First-principles data

Calculations on orthorhombic TaNb$_{2}$N$_{3}$ (Immm) with optB88-vdW yield a formation energy per atom of -1.23 eV atom⁻¹.
Calculations on MgAl2ZrO6 (Pmma) (Pmma order with 67% unlike pairs) with DFT (PBEsol) yield a formation energy per atom of -3.10 eV atom⁻¹.
With MACE-MPA-0 (machine-learned potential), we obtain for orthorhombic Sn$_{3}$Ge$_{5}$C$_{2}$ (Imm2) a formation energy per atom of 0.46 eV atom⁻¹.
With r2SCAN+rVV10, we obtain for K2NiF4-type Ca$_{2}$SiO$_{4}$ (remark: doubtful: it includes the strain energy of another functional's geometry) a formation energy per atom of -3.28 eV atom⁻¹. Experimentally, Ca2SiO4 (β, P21/c) has a formation enthalpy of -2307.5 kJ/mol.
With DFT-LDA, we obtain for Sc3InGaN5 (R3m) a formation energy per atom of -1.40 eV atom⁻¹.
Calculations on rhombohedral PbZnS$_{2}$ (R3m) with MACE-MPA-0 (machine-learned potential) yield a formation energy per atom of -0.52 eV atom⁻¹.
With PBE+D3, we obtain for trigonal Ga$_{4}$Se$_{3}$S (P3m1) (remark: doubtful: it includes the strain energy of another functional's geometry) a formation energy per atom of -0.63 eV atom⁻¹.
With rSCAN, we obtain for monoclinic SnGe$_{3}$S$_{4}$ (Pm) (remark: doubtful: it includes the strain energy of another functional's geometry) a formation energy per atom of -0.32 eV atom⁻¹.
With MACE-MPA-0 (machine-learned potential), we obtain for orthorhombic Au$_{12}$Sn$_{3}$Sb (Pmm2) a formation energy per atom of -0.03 eV atom⁻¹.
Calculations on orthorhombic TiGeO$_{4}$ (Cmmm) with SCAN yield a formation energy per atom of -2.62 eV atom⁻¹.
With DFT-LDA, we obtain for orthorhombic CaCl2 (Pnnm) a formation energy per atom of -2.63 eV atom⁻¹. In the lab, it shows a formation enthalpy of -795.1 kJ/mol (298 K, Kubaschewski thermochemical tables).
With r2SCAN+rVV10, we obtain for orthorhombic TlHg$_{3}$O$_{2}$ (Pmma) (remark: doubtful: it includes the strain energy of another functional's geometry) a formation energy per atom of -0.08 eV atom⁻¹.
With PET-OMat-S+D3(BJ) (machine-learned potential), we obtain for chalcopyrite LiInSe$_{2}$ a formation energy per atom of -0.87 eV atom⁻¹.
With r2SCAN meta-GGA, we obtain for orthorhombic In$_{4}$TeSe$_{2}$S (Fmm2) a formation energy per atom of -0.51 eV atom⁻¹.
With rVV10, we obtain for tetragonal SnCd$_{3}$Se$_{3}$Te (P4mm) a formation energy per atom of -0.42 eV atom⁻¹.
With DFT (PBE), we obtain for MnFeCo6 (P4/mmm) a formation energy per atom of 0.05 eV atom⁻¹.